Simulation summary

We ran DFT-LDA on MgMnSeTe in Pmm2, No. 25 and found that its computed band gap is 1.53 eV.
We ran PBE+D3(BJ)-ATM on vanadium monosulfide (VS) in Cmcm, No. 63 and found that its ΔHf is -1.08 eV per atom. Experimentally, VS (phase not stated) has a formation enthalpy of -45 kcal/mol, or -0.976 eV/atom (298 K).
When tellurium-I (under biaxial strain of +1.5% in the (0001) plane) is calculated with PBE+D3(BJ), the a is 4.380 Å, the lattice parameter c is 5.899 Å, the crystallographic density Dx is 6.487 g/cc, the mean nearest-neighbour distance is 2.909 Å, the shortest Te–X distance (X in the first shell) is 2.909 Å and the d_max from Te to its first coordination shell is 2.909 Å. In experiments on unstrained Te (selenium type, hexagonal, P3121), a = 4.457, c = 5.929 Å. In experiments on unstrained Te (trigonal, P3121), the density is 6.2 g/cm³.
We ran DFT (PBEsol) on CuZrWO6 in P42nm and found that its maximum local spin moment is 0.602 μB.
We ran DFT (PBE) on ilmenite-type MgSnO3 in R-3 and found that its Hill-averaged shear modulus GH is 73.25 GPa, its VRH Young's modulus is 187.2 GPa, its elastic constant C11 is 271.0 GPa, its elastic constant C12 is 113.5 GPa and its elastic constant C13 is 72.97 GPa.
When WTeO6 in P4/mmm, No. 123 is calculated with r2SCAN meta-GGA, the computed Eg (direct) is 1.978 eV.
We ran revTPSS on Ni2Sn in P63/mmc and found that its near-Fermi-level density of states (DOS, window half-width ≈ 0.2 eV) is 0.600 states/eV per atom.
We ran HSE06@PBE on BiSbS3 in Pnma and found that its computed Eg (direct) is 1.740 eV.
We ran DFT (PBE) on MnCoSn2O6 in R3, No. 146 (under biaxial strain of -3% in the (0001) plane) (remark: not the ground state) and found that its computed band gap is 0.00 eV.
When CdHgTe2 in P3m1, No. 156 is calculated with DFT (PBEsol) (remark: without LO-TO splitting), the ω_max(Γ) is 143 cm^-1.
We ran DFT (PBEsol) on MnSn in P213, No. 198 and found that its ΔHf is 0.12 eV per atom.
We ran r2SCAN meta-GGA on BaMnSb2 in I4/mmm and found that its maximum local spin moment is 4.191 μB. As measured, it has an ordered moment of 3.95 μB (for Mn, at 4 K, by neutron diffraction, on a single crystal).